First-principles data

Task: estimate the vdW-DF result for stishovite (SiO₂) in P4₂/mnm, tetragonal (under an applied pressure of 4 GPa).
Answer: cell volume per atom 8 Å³/atom
Experiment gives SiO2 (P42/mnm) at ambient pressure a volume of 7.75 Å³/atom (diffraction).

Task: estimate the DFT (PBEsol) result for Cd₂ZnO₃ in P6̄m2, hexagonal.
Answer: cell volume per atom 14 Å³/atom

Task: estimate the rigid-ion Morse (force field) result for Li₆ZnO₄ in P4₂/nmc, tetragonal (+1.5% (001) biaxial strain).
Answer: cell volume per atom 9 Å³/atom

Task: estimate the PBE+D3(BJ) result for 2H-SnS₂.
Answer: cell volume per atom 23 Å³/atom

Q: What does SevenNet-l3i5 (machine-learned potential) give for Li2NbOsS6 in R-3 (at 2 GPa)?
A: The cell volume per atom is 17 Å³/atom.

Q: What does PET-OMat-S (machine-learned potential) give for MnVO₃ in R3̄, rhombohedral?
A: The cell volume per atom is 11 Å³/atom.

Q: What does DFT (PBE) give for PtNi₃ in C2/m, monoclinic (uniaxial [010] strain of +2%)?
A: The cell volume per atom is 12 Å³/atom.

Task: estimate the PET-OMat-S (machine-learned potential) result for β-MoGe2 in I4/mmm.
Answer: cell volume per atom 15 Å³/atom
Experiment gives MoGe2 (Pnma) a volume of 15.65 Å³/atom (diffraction).

Task: estimate the MACE-MPA-0 (machine-learned potential) result for Ni₂Fe₃ in Immm, orthorhombic.
Answer: cell volume per atom 12 Å³/atom

Task: estimate the PET-OMat-S (machine-learned potential) result for Ti₂Ga in P6₃/mmc, hexagonal (under an applied pressure of 5 GPa).
Answer: cell volume per atom 16 Å³/atom
In the lab, Ti2Ga (P63/mmc) at ambient pressure shows a volume of 16.15 Å³/atom (diffraction).

Task: estimate the DFT (PBE) result for PbSiGe₂ in Pmm2, orthorhombic (uniaxial [100] strain of +0.8%).
Answer: cell volume per atom 28 Å³/atom

Task: estimate the DFT (PBE) result for NbAl2 in I4/mmm (at 3 GPa).
Answer: cell volume per atom 16 Å³/atom

Q: What does PBE+D3(BJ) give for In₃B₅N₈ in P3m1, trigonal?
A: The cell volume per atom is 11 Å³/atom.

Q: What does GFN1-xTB (tight binding) give for β-tin Si (+1% (001) biaxial strain)?
A: The cell volume per atom is 17 Å³/atom.
When unstrained Si (Fd-3m) is measured, the volume is 20.02 Å³/atom (diffraction).

Task: estimate the SevenNet-l3i5 (machine-learned potential) result for CeLaTa₂Se₂ in P4mm, tetragonal.
Answer: cell volume per atom 26 Å³/atom

Task: estimate the PET-MAD-S 1.6 (machine-learned potential) result for CsKWF₆ in I4̄m2, tetragonal.
Answer: cell volume per atom 19 Å³/atom

Q: What does DFT (PBEsol) give for WS₃ in Pm3̄m, cubic (+1.5% (001) biaxial strain)?
A: The cell volume per atom is 26 Å³/atom.

Q: What does DFT (PBE) give for ZrO2 in C2/m?
A: The cell volume per atom is 15 Å³/atom.
As measured, ZrO2 (P21/c) has a volume of 11.70 Å³/atom (diffraction).

Task: estimate the DFT (PBEsol) result for Ti2CSn MAX phase in P63/mmc (+0.8% biaxial strain in the (0001) plane).
Answer: cell volume per atom 15 Å³/atom

Task: estimate the PET-OMat-S (machine-learned potential) result for BiPb2TaO6 in Fm-3m.
Answer: cell volume per atom 16 Å³/atom

Task: estimate the DFT (LDA) result for Al6SbAs5 in P3m1.
Answer: cell volume per atom 23 Å³/atom

Q: What does GFN1-xTB (tight binding) give for GeSi3 in Pmn21 (+1.5% biaxial strain in the (010) plane)?
A: The cell volume per atom is 23 Å³/atom.

Q: What does r2SCAN+rVV10 give for TiTaTe4 in P-3m1?
A: The cell volume per atom is 28 Å³/atom.

Q: What does EAM (force field) give for Ni in Cmcm, orthorhombic?
A: The cell volume per atom is 11 Å³/atom.
Measurements on Ni (Fm-3m) find a volume of 10.94 Å³/atom (293 K, diffraction).